Calculations on Ta3Ru (Cmcm) with OFR2 (remark: doubtful: it includes the strain energy of another functional's geometry) yield a formation energy of -0.24 eV per atom.

Calculations on Nb2SeS (Pmm2, no. 25) (1 + 1 superlattice) with DFT (LDA) yield a formation energy of -0.98 eV per atom.

With DFT-r2SCAN, we obtain for A15 Mo3Ga (Pm-3n) a formation energy of -0.19 eV per atom. Experimentally, it has a formation enthalpy of -66.4 kJ/mol (powder, high-temperature direct synthesis calorimetry).

Calculations on Pd2NiPtSi2 (P-4m2) (1 + 1 superlattice) with DFT-HSE06 yield a formation energy of -0.81 eV per atom.

Calculations on Gd3GaO (Pm-3m, no. 221) with MACE-MPA-0 (machine-learned potential) yield a formation energy of -1.44 eV per atom.

Calculations on CoPdPt6Si2Ge2 (Pm, no. 6) (1 + 1 superlattice) with MS-PBEl (remark: doubtful: it includes the strain energy of another functional's geometry) yield a formation energy of -0.48 eV per atom.

Calculations on PtAu5 (P4/mmm) with DFT-r2SCAN yield a formation energy of 0.01 eV per atom.

Calculations on ZrIn3 (I4/mmm, no. 139) with AM05 (remark: doubtful: it includes the strain energy of another functional's geometry) yield a formation energy of -0.29 eV per atom.

With PET-OMat-S (machine-learned potential), we obtain for Hf2Ti2In (Pmmm, no. 47) (1 + 1 superlattice) a formation energy of -0.06 eV per atom.

Calculations on SiGeS4 (P-3m1, no. 164) (2 + 2 superlattice) with PET-OMAD-S+D3(BJ) (machine-learned potential) yield a formation energy of -0.62 eV per atom.

With DFT-r2SCAN, we obtain for Ti4V (I4/m) a formation energy of 0.10 eV per atom.

With WC, we obtain for FePtNiCu (I-4m2, no. 119) (remark: doubtful: it includes the strain energy of another functional's geometry) a formation energy of -0.13 eV per atom.

Calculations on GaPO4 (I-4, no. 82) with MS0 (remark: doubtful: it includes the strain energy of another functional's geometry) yield a formation energy of -2.29 eV per atom. In the lab, GaPO4 (trigonal, P3121) shows a formation enthalpy of -1413 kJ/mol.

Calculations on Ba2AgAuIn (Pmmm, no. 47) (1 + 1 superlattice) with MS-PBEl (remark: doubtful: it includes the strain energy of another functional's geometry) yield a formation energy of -0.51 eV per atom.

With PET-MAD-S 1.6 (machine-learned potential), we obtain for VGe2 (I4/mmm, no. 139) a formation energy of -0.04 eV per atom.

With SevenNet-0+D3(BJ) (machine-learned potential), we obtain for HfZrSSe3 (Pm, no. 6) a formation energy of -1.43 eV per atom.

Calculations on Ti2I5Br (Amm2, no. 38) with DFT (LDA) (remark: doubtful: it includes the strain energy of another functional's geometry) yield a formation energy of -1.26 eV per atom.

With DFT-PBEsol, we obtain for LaAlTeSe (P1, no. 1) (2 + 2 superlattice) a formation energy of -1.21 eV per atom.

With DFT-r2SCAN, we obtain for ScTiRuCo (P4mm, no. 99) a formation energy of -0.58 eV per atom.

Calculations on YPt2Ge (P6_3/mmc, no. 194) with DFT-PBEsol yield a formation energy of -0.99 eV per atom.

With SOGGA, we obtain for IrGe (P6_3/mmc, no. 194) a formation energy of -0.27 eV per atom. Experiment gives IrGe (Pnma) a formation enthalpy of -66.21 kJ/mol (direct synthesis calorimetry).

With PET-OMat-S (machine-learned potential), we obtain for TaVIr2 (P4/mmm, no. 123) (3 + 3 superlattice) a formation energy of -0.54 eV per atom.

With PET-MAD-S 1.6 (machine-learned potential), we obtain for Cd2HfAlPd4 (P4/nmm, no. 129) (2 + 2 superlattice) a formation energy of -0.62 eV per atom.

With AM05, we obtain for W2IrRh (Pmma, no. 51) (2 + 2 superlattice) a formation energy of -0.25 eV per atom.

Calculations on Co4CuAg (P4/mmm, no. 123) (1 + 1 superlattice) with AM05 (remark: doubtful: it includes the strain energy of another functional's geometry) yield a formation energy of 0.22 eV per atom.

With DFT-HSE06, we obtain for delafossite AgInO2 (R-3m, no. 166) a formation energy of -1.12 eV per atom.

Calculations on Sr2CaIn2Sb4 (C2/m) with DFT-PBEsol yield a formation energy of -0.67 eV per atom.

With DFT-PBEsol, we obtain for YGaSiGe (P4/mmm) (1 + 1 superlattice) a formation energy of -0.47 eV per atom.

With DFT-PBEsol, we obtain for Ba8PbGeP2 (P4/mmm, no. 123) (1 + 1 superlattice) a formation energy of -0.67 eV per atom.

Calculations on RhGe (Pnma, no. 62) with DFT-HSE06 yield a formation energy of -0.75 eV per atom. In the lab, it shows a formation enthalpy of -113.8 kJ/mol (direct synthesis calorimetry).

With DFT-r2SCAN, we obtain for Y2SeSF2 (P2/m, no. 10) (1 + 1 superlattice) a formation energy of -3.23 eV per atom.

Calculations on SrLaAu4Sn4 (P4mm, no. 99) (1 + 1 superlattice) with rev-vdW-DF2 (remark: doubtful: it includes the strain energy of another functional's geometry) yield a formation energy of -0.61 eV per atom.